With hybrid DFT (HSE06), we obtain for Au2 Cd1 Ge1 Te4 [I-42m, No. 121] an enthalpy of formation of -0.20 eV atom⁻¹.

With hybrid DFT (HSE06), we obtain for Cu2 Nb1 Ru1 [P4/mmm, No. 123] (using the NbRuIr2 cell parameters) a DOS near EF (about ±0.2 eV) of 0.474 states/eV per atom and an average vF of 4.794 10⁵ m/s.

With hybrid DFT (HSE06), we obtain for Cl1 Cs1 O2 Rb1 [Cm, No. 8] a ΘD (elastic) of 152.8 K.

Calculations on ZrMoN2 [P312] with hybrid DFT (HSE06) yield an enthalpy of formation of -0.91 eV atom⁻¹.

Calculations on Au2 Ba1 In1 Zn2 [C2/m, No. 12] with MACE-MPA-0 (machine-learned potential) yield a maximum zone-centre vibrational frequency of the computational cell of 144.1 cm-1.

Calculations on ordered Mg0.8Zn0.2O [I4/m, No. 87] ((100)-plane biaxial strain: +1.5%, cell clamped out of plane) with DD-PBE0 yield a calculated minimum direct energy gap of 6.409 eV.

With DFT (r2SCAN), we obtain for RaSnCl5F [Cm] a maximum zone-centre vibrational frequency of the computational cell of 493.5 cm-1.

In the lab, unstrained BiVO4 (monoclinic, C2/c) shows a highest zone-centre phonon of 825 cm⁻¹ (powder, Raman spectroscopy). With DFT (r2SCAN), we obtain for tetragonal scheelite BiVO4 (biaxial ε∥ = +2%, (001) plane) (remark: without LO-TO splitting) an ω_max(Γ) of 812 cm-1.

With SCAN+rVV10, we obtain for Ag2 Ba2 Bi2 S1 Se5 [Pm, No. 6] (remark: doubtful) a directional harmonic mean hole mass ⟨1/mh*⟩⁻¹ of 1.224 m_e.

Calculations on Al2 B4 N5 P1 [R3, No. 146] with DFT-PBEsol yield a single-crystal elastic constant C13 of 83.99 GPa, a single-crystal elastic constant C33 of 328.8 GPa, a single-crystal elastic constant C44 of 80.96 GPa, a Poisson's ratio from the Hill-averaged bulk and shear moduli of 0.249, a polycrystalline P-wave velocity of 11.01 km s⁻¹ and a speed of sound (shear waves, polycrystal) of 6.366 km s⁻¹.

With DFT-PBEsol, we obtain for Nb1 P1 [Pnma, No. 62] a lowest q = 0 optical phonon frequency ν_opt (minus sign if imaginary) of 131.7 cm-1.

Calculations on Cs1 Li1 O1 [P4/nmm, No. 129] with DFT-PBEsol yield a crystallographic density Dx of 4.810 g cm⁻³, a mean nearest-neighbor separation of 2.327 Å, a unit cell dimension a of 3.553 Å, a cell length c of 8.523 Å and a mean distance d_avg of the 8 nearest atoms from the Cs site of 2.973 Å.